Calculated properties

| crystal | symmetry | case | theory | result | observed |
|---|---|---|---|---|---|
| Fe3P2O10 | C2/m, monoclinic | +2% uniaxial strain along [100] | PBE | length of lattice vector a 13.90 Å; lattice constant b 5.233 Å; cell length c 5.155 Å; D_calc 3.677 g/cm³; mean nearest-neighbour distance 1.654 Å; shortest Fe–neighbor distance in the first coordination shell 1.862 Å | - |
| In2Ga2SeTe3 | Fmm2 | +1.5% biaxial strain in the (100) plane | r2SCAN | length of lattice vector a 7.028 Å; lattice constant b 11.93 Å; cell length c 11.81 Å; D_calc 5.575 g/cm³; mean nearest-neighbour distance 2.852 Å; shortest In–neighbor distance in the first coordination shell 2.607 Å | - |
| scandium silver titanium nitride Sc2AgTiN4 | P-6m2, hexagonal | -1% biaxial strain in the (0001) plane | PBEsol | length of lattice vector a 3.542 Å; cell length c 9.259 Å; D_calc 4.981 g/cm³; mean nearest-neighbour distance 2.034 Å; shortest Ag–neighbor distance in the first coordination shell 2.045 Å; distance from Ag to its farthest first-shell neighbor 2.045 Å | - |
| MoSn4S10 | P-3m1 | at 4 GPa | rVV10 | length of lattice vector a 3.611 Å; cell length c 27.51 Å; D_calc 4.764 g/cm³; mean nearest-neighbour distance 2.560 Å; shortest Sn–neighbor distance in the first coordination shell 2.576 Å; distance from Sn to its farthest first-shell neighbor 2.576 Å | - |
| ordered ScTe0.5Se0.5 | P3m1, trigonal | - | PBE+D3(BJ) | length of lattice vector a 3.844 Å; cell length c 22.37 Å; D_calc 5.159 g/cm³; mean nearest-neighbour distance 2.769 Å; shortest Te–neighbor distance in the first coordination shell 2.799 Å; distance from Te to its farthest first-shell neighbor 2.910 Å | - |
| ordered CuCl0.5Br0.5 | P3m1, trigonal | - | PBEsol | length of lattice vector a 3.843 Å; cell length c 6.367 Å; D_calc 4.943 g/cm³; mean nearest-neighbour distance 2.321 Å | - |
| Ca5Co2Hg intermetallic | I4/mcm, tetragonal | - | PBE | length of lattice vector a 7.686 Å; cell length c 14.91 Å | - |
| cerium boride CeB6 | Pm-3m, cubic | - | PBE | length of lattice vector a 4.117 Å; D_calc 4.877 g/cm³; mean nearest-neighbour distance 1.834 Å; shortest Ce–neighbor distance in the first coordination shell 3.024 Å; distance from Ce to its farthest first-shell neighbor 3.024 Å | a = 4.141 Å (298 K, diffraction), density 4.69 g/cm³ (288 K) |
| barium gadolinium silicide BaGdSi4 | Immm, orthorhombic | +1% biaxial strain in the (010) plane | PBEsol | length of lattice vector a 3.949 Å; lattice constant b 7.350 Å; cell length c 9.104 Å; D_calc 5.115 g/cm³; mean nearest-neighbour distance 2.652 Å; shortest Gd–neighbor distance in the first coordination shell 3.128 Å | - |
| ordered Sn0.25Ge0.125Si0.625 | Cm, monoclinic | -1% uniaxial strain along [100] | PBEsol | length of lattice vector a 14.88 Å; lattice constant b 4.051 Å; cell length c 6.965 Å; D_calc 3.986 g/cm³; mean nearest-neighbour distance 2.430 Å; shortest Si–neighbor distance in the first coordination shell 2.364 Å | - |
| dysprosium nickel arsenide Dy3Ni4As4 | Pmmm, orthorhombic | - | PBE | length of lattice vector a 3.900 Å; lattice constant b 4.028 Å; cell length c 12.10 Å | - |
| magnesium tin zinc oxide MgSn2ZnO4 | P4mm, tetragonal | - | PBE+D3(BJ) | length of lattice vector a 3.879 Å; cell length c 7.767 Å; D_calc 5.557 g/cm³; mean nearest-neighbour distance 2.071 Å | - |
| W3S4Se2 | - | sheet | r2SCAN | length of lattice vector a 3.226 Å; lattice constant b 16.75 Å; mean nearest-neighbour distance 2.436 Å; distance between the outermost atomic planes 3.287 Å; shortest W–neighbor distance in the first coordination shell 2.398 Å; distance from W to its farthest first-shell neighbor 2.535 Å | - |
| Ti3NbSi3Ge | Pm, monoclinic | - | PBEsol | length of lattice vector a 4.408 Å; lattice constant b 3.580 Å; cell length c 7.533 Å; D_calc 5.498 g/cm³; mean nearest-neighbour distance 2.577 Å; lattice parameter β (conventional cell) 91.80 deg | - |
| SnMg2GeO6 | R3, rhombohedral | at 4 GPa | PBEsol | length of lattice vector a 5.098 Å; cell length c 13.71 Å; D_calc 5.423 g/cm³; mean nearest-neighbour distance 1.944 Å; shortest Ge–neighbor distance in the first coordination shell 1.870 Å; distance from Ge to its farthest first-shell neighbor 1.967 Å | - |
| In6AsSb5 | P3m1, trigonal | - | r2SCAN | length of lattice vector a 4.588 Å; cell length c 22.46 Å; D_calc 5.566 g/cm³; mean nearest-neighbour distance 2.788 Å; shortest Sb–neighbor distance in the first coordination shell 2.821 Å; distance from Sb to its farthest first-shell neighbor 2.848 Å | - |
| ZrSn4S8Se2 | P3m1 | +1% biaxial strain in the (0001) plane | PBE+D3(BJ) | length of lattice vector a 3.732 Å; cell length c 28.92 Å; D_calc 4.668 g/cm³; mean nearest-neighbour distance 2.609 Å; shortest Se–neighbor distance in the first coordination shell 2.696 Å; distance from Se to its farthest first-shell neighbor 2.697 Å | - |
| GeSi2 | P-3m1 | -2.4% uniaxial strain along [1-100] | PBEsol | length of lattice vector a 3.832 Å; cell length c 9.556 Å; D_calc 3.466 g/cm³; mean nearest-neighbour distance 2.353 Å; shortest Ge–neighbor distance in the first coordination shell 2.364 Å; distance from Ge to its farthest first-shell neighbor 2.450 Å | - |
| AsGa2AlN4 | P-4m2 | at 12 GPa | PBEsol | length of lattice vector a 3.136 Å; cell length c 9.237 Å; D_calc 5.435 g/cm³; mean nearest-neighbour distance 1.919 Å; shortest As–neighbor distance in the first coordination shell 2.105 Å; distance from As to its farthest first-shell neighbor 2.105 Å | - |
| ordered Mg0.5Zn0.5Te | P3m1, trigonal | +1.6% biaxial strain in the (0001) plane | PBEsol | length of lattice vector a 4.471 Å; cell length c 7.221 Å; D_calc 4.581 g/cm³; mean nearest-neighbour distance 2.686 Å; shortest Te–neighbor distance in the first coordination shell 2.640 Å; distance from Te to its farthest first-shell neighbor 2.802 Å | - |
| In6PNAs4 | Pmm2 | +2.4% biaxial strain in the (001) plane | PBEsol | length of lattice vector a 4.241 Å; lattice constant b 12.86 Å; cell length c 5.640 Å; D_calc 5.580 g/cm³; mean nearest-neighbour distance 2.465 Å; shortest As–neighbor distance in the first coordination shell 2.617 Å | - |
| 4H-ZnS | - | - | PBEsol | length of lattice vector a 3.786 Å; cell length c 12.40 Å; D_calc 4.205 g/cm³; mean nearest-neighbour distance 2.320 Å; shortest Zn–neighbor distance in the first coordination shell 2.319 Å; distance from Zn to its farthest first-shell neighbor 2.325 Å | a = 3.81, c = 12.46 Å (4H); ZnS (phase not stated): density 4.09 g/cm³ (298 K, CVD) |
| sodium nickel oxide NaNiO2 | Cmcm, orthorhombic | spins ferromagnetic | PBEsol | length of lattice vector a 2.839 Å; cell length c 10.43 Å; D_calc 4.801 g/cm³; mean nearest-neighbour distance 2.010 Å | NaNiO2 (monoclinic low-temperature form, C2/m): density 4.72 g/cm³ |
| TlPO3 | P-42_1c, tetragonal | +1% uniaxial strain along [001] | PBEsol | length of lattice vector a 7.556 Å; cell length c 11.18 Å; D_calc 5.895 g/cm³; mean nearest-neighbour distance 1.773 Å; shortest P–neighbor distance in the first coordination shell 1.498 Å; distance from P to its farthest first-shell neighbor 1.625 Å | unstrained TlPO3 (P-421c): a = 7.635, c = 11.087 Å |